Benchmark for Li3AlH6 (R-3)

Lattice constant c. Calculations give 9.373 Å with r²SCAN and 9.357 Å with GGA-PBEsol. Measurements give 9.513 Å (rhombohedral, powder, hexagonal setting, quoted experimental data).

Volume. Calculations give 8.521 Å³/atom with GGA-PBEsol, 8.527 Å³/atom with PET-OMAD-S (machine-learned potential), 8.77 Å³/atom with GGA-PBE, 8.271 Å³/atom with PBE+D3(BJ), 8.512 Å³/atom with MS2, 8.62 Å³/atom with HSE, 8.66 Å³/atom with r²SCAN and 8.59 Å³/atom with r2SCAN+rVV10. In the lab it is 8.94 Å³/atom (diffraction).

Highest zone-center phonon (calculated without LO-TO splitting). Calculations give 1665 cm⁻¹ with r²SCAN and 1615 cm⁻¹ with GGA-PBEsol. Experiment gives 1604 cm⁻¹ (Raman).